{"formula": "ScTaO3S", "sg": "P-1", "xc": "r²SCAN+rVV10", "cell volume per atom [Å3/atom]": 14.1}
{"formula": "Pr₂Cd₆O₈(O₂)", "sg": "Cmc2₁", "xc": "r2SCAN meta-GGA", "cell volume per atom [Å3/atom]": 13.9}
{"formula": "BaFeTe3", "sg": "Cmce", "xc": "r2SCAN meta-GGA", "cell volume per atom [Å3/atom]": 35.8}
{"formula": "ZnNbF6", "sg": "P21/c", "xc": "r2SCAN meta-GGA", "cell volume per atom [Å3/atom]": 14.1}
{"formula": "Ti₂TcO₆", "sg": "Pnnm", "xc": "HSE06 hybrid DFT", "cell volume per atom [Å3/atom]": 10.5}
{"formula": "2H-tungsten disulfide", "sg": "P6₃/mmc", "xc": "r²SCAN+D4", "cell volume per atom [Å3/atom]": 18.2, "measured": "volume = 17.68 Å³/atom (diffraction)"}
{"formula": "Cs₂Rb₂HgS₂", "sg": "R3̄m", "xc": "r²SCAN+rVV10", "cell volume per atom [Å3/atom]": 36.8}
{"formula": "Cu5C2S", "sg": "P63mc", "xc": "r2SCAN meta-GGA", "cell volume per atom [Å3/atom]": 12.0}